Computed values

According to LDA, CuPt-ordered In0.5Ga0.5As (R3m, #160) has a lowest q = 0 optical phonon frequency ν_opt (minus sign if imaginary) of 47.23 cm⁻¹.
According to PET-MAD-S 1.6 (machine-learned potential), tetragonal Na2AgBiSb2 (P-4m2, #115) (remark: doubtful: it relaxed to a cell whose proportions differ from the given one's by over 8%) has a cell volume per atom of 29.6 Å^3/atom.
According to PBE, CuNbO3 (R-3c) (+2% biaxial strain in the (0001) plane) has a computed direct gap E_g,dir of 0.362 eV. Experiment gives unstrained CuNbO3 (C2/m) a smallest direct gap of 2.09 eV (powder, diffuse reflectance).
According to GFN1-xTB (tight binding), SiC (P63/mmc) has a total-energy difference E − E_R3m of 195.4 meV per atom.
According to HSE06@PBE, Mg3Zn2CdO6 (Pm) (-2.4% uniaxial strain along [010], other dimensions held) has a computed direct gap E_g,dir of 2.792 eV.
At the PBE level, tetragonal ordered W0.75Mo0.25O3 (P4, #75) (uniaxial [001] strain of -2%) shows a computed direct gap E_g,dir of 0.440 eV.
At the MS2 level, monoclinic Pb3Ge5 (Pm, #6) (same cell size and shape as Sn3Ge5) shows a D(E) averaged from about 0.2 eV below to about 0.2 eV above E_F of 0.438 states/eV per atom.
According to PBEsol, trigonal ordered Mg0.5Cd0.5S (P3m1, #156) has a computed energy gap of 2.01 eV.
According to RPBE, tetragonal ordered Ti0.5Zr0.5SiO4 (I-4m2, #119) has a computed direct gap E_g,dir of 2.770 eV.
According to LAK, Al2PAs (R3m) (at 2 GPa) has a cell volume per atom of 21.6 Å^3/atom.
At the PBEsol level, trigonal Te2MoO9 (P-3m1, #164) shows a length of lattice vector a of 5.350 Å, a c-axis length of 6.548 Å, a density of 5.066 g cm⁻³, a mean nearest-neighbour distance of 1.887 Å, a minimum distance from O to its nearest neighbors of 1.883 Å and a maximum first-shell O–neighbour separation r_max of 1.899 Å.
According to vdW-DF, hexagonal HgSnS2 (P-6m2, #187) (remark: doubtful: it includes the strain energy of another functional's geometry) has a ΔE_f of -0.26 eV per atom.
At the PET-MAD-S 1.6 (machine-learned potential) level, monoclinic Ga6AlAs6Sb (Cm, #8) (under 1 GPa) shows a cell volume per atom of 23.3 Å^3/atom.
According to SevenNet-0 (machine-learned potential), cubic calcium metavanadate (Fm-3m, #225) has a G_VRH of 89.93 GPa, a Young's modulus (Voigt–Reuss–Hill average) of 232.6 GPa, an elastic tensor component C11 of 364.7 GPa, an elastic tensor component C12 of 98.53 GPa, an elastic tensor component C44 of 68.85 GPa and a Poisson's ratio (Hill) of 0.293.
According to PET-OMat-S (machine-learned potential), monoclinic ordered TiGe0.25Si1.75 (C2, #5) has a ΔE_f of -0.53 eV per atom.
At the SevenNet-0 (machine-learned potential) level, ilmenite cadmium metastannate (R-3, #148) shows a cell volume per atom of 13.6 Å^3/atom.
According to r2SCAN, tetragonal SnZrSe4 (I-4, #82) (ε_biax = +3% in the (001) plane) has a length of lattice vector a of 6.202 Å, a c-axis length of 10.54 Å, a density of 4.306 g cm⁻³, a mean nearest-neighbour distance of 2.547 Å, a minimum distance from Se to its nearest neighbors of 2.546 Å and a maximum first-shell Se–neighbour separation r_max of 2.552 Å.
According to PBEsol, tetragonal PrCoMnSi2 (I-4m2, #119) has a D(E) averaged from about 0.2 eV below to about 0.2 eV above E_F of 1.986 states/eV per atom, a spin polarization near E_F of -28.26 % and a maximum spin magnetic moment on a single atom of 0.577 Bohr magnetons.
According to PBEsol, Ba3Ge2 (P43212) (on the lattice of Ba3Sn2) (remark: doubtful: the gap is so narrow that the bands may be inverted) has an electron effective mass of 0.48 m₀.
According to SCAN, rhombohedral ordered InSe0.5S0.5 (R3m, #160) has a computed direct gap E_g,dir of 0.752 eV.
At the LDA level, K3MoF6 (Fm-3m) (at 5 GPa) shows a net magnetization of 0.30 μB per atom.
At the HSE06@PBE level, monoclinic PbWO5 (Pc, #7) shows a computed direct gap E_g,dir of 2.052 eV.
At the r2SCAN level, aluminum arsenide (under +4.5% shear between [110] and [001]) shows a computed energy gap of 1.55 eV. Measurements on unstrained AlAs (F-43m) find a band gap of 2.2 eV (298 K).
At the LDA (VWN) level, 1T-hafnium disulfide (uniaxial [1-100] strain of +2%) shows an electron effective mass of 0.52 m₀.